First-principles data

| crystal | symmetry | system | theory | remark | result | measured |
|---|---|---|---|---|---|---|
| ScAlN2 | Pna21 | - | r²SCAN | - | shear modulus 67 GPa; elastic modulus 178 GPa | - |
| monoclinic Ga<sub>2</sub>Te<sub>3</sub> (gallium telluride) | No. 9 | - | the study of doping limits (r²SCAN, against HSE06's band edges) | - | n-type doping limit below the conduction band minimum 0.166 eV; p-type dopability limit above the valence band edge -0.18 eV | - |
| Fe2Al3Si3 | P21/c | (011) surface, no spin | r²SCAN | - | vacuum work function 4.5 eV | - |
| triclinic YWN<sub>2</sub> (yttrium tungsten nitride) | No. 2 | (100) surface | r²SCAN | perhaps lowered by a distortion | surface energy σ 1.6 J/m2 | - |
| triclinic Li<sub>15</sub>TlTa<sub>16</sub>O<sub>48</sub> (lithium thallium tantalum oxide) | No. 2 | (011) surface | r²SCAN | - | surface energy σ 0.7 J/m2 | - |
| hexagonal CoBaSiO<sub>4</sub> | No. 173 | - | r²SCAN | - | B<sub>0</sub> 77 GPa | - |
| Ba24Sr7PbO32 | R3m | - | r²SCAN | - | shear modulus 32 GPa; elastic modulus 83 GPa | - |
| (210) face-centered cubic Na surface | - | - | r²SCAN | - | surface energy σ 0.3 J/m2 | Na (Im-3m): mean surface energy = 0.28 J/m² |
| PbS2 | I4/mcm | - | HSE06 | - | theoretical E<sub>g</sub> 0.5 eV | - |
| tetragonal Ti-Cu compound Ti<sub>5</sub>Cu<sub>3</sub> | No. 123 | - | r²SCAN+rVV10, with faces that a learned potential relaxed and DFT didn't | - | nanoparticle formation energy ΔE<sub>f</sub> at a size of 5 nm, using slab models relaxed only with a machine-learned interatomic potential 0.161 eV atom⁻¹ | - |
| alpha-Zr<sub>2</sub>N<sub>2</sub>S | - | - | r²SCAN+rVV10 | - | volume per atom 14 Å³/atom | volume = 14.43 Å³/atom (diffraction) |
| (011) orthorhombic Sm<sub>3</sub>SbO<sub>7</sub> surface | No. 63 | - | r²SCAN | 4f levels left out | IP 6.0 eV | - |
| Gd2BeSi3 | Fmmm | - | r²SCAN | - | density ρ 6.16 g/cm³; signed distance to the hull of all other phases (positive above) -8 meV per atom; cohesive energy E<sub>c</sub> 5.01 eV atom⁻¹; DOS at E<sub>F</sub> 0.22 per eV per atom | - |
| tetragonal Mg-Pd-Zn compound MgPdZn<sub>2</sub> | No. 139 | start: r²SCAN | G0W0@r²SCAN | - | quasiparticle renormalization factor Z at E<sub>F</sub> from G₀W₀ on top of r²SCAN 0.74; reduction in band dispersion at E<sub>F</sub> by G₀W₀ corrections to r²SCAN -2 %; occupied band width W<sub>occ</sub> (G0W0 starting from r²SCAN) 9.73 eV | - |
| (010) orthorhombic Zr<sub>3</sub>SiO surface | No. 63 | - | r²SCAN | - | vacuum work function 3.5 eV | - |
| tetragonal La<sub>2</sub>Au<sub>5</sub>Ge<sub>3</sub> (lanthanum gold germanide) | No. 99 | (103) surface | r²SCAN | - | surface energy σ 0.8 J/m2 | - |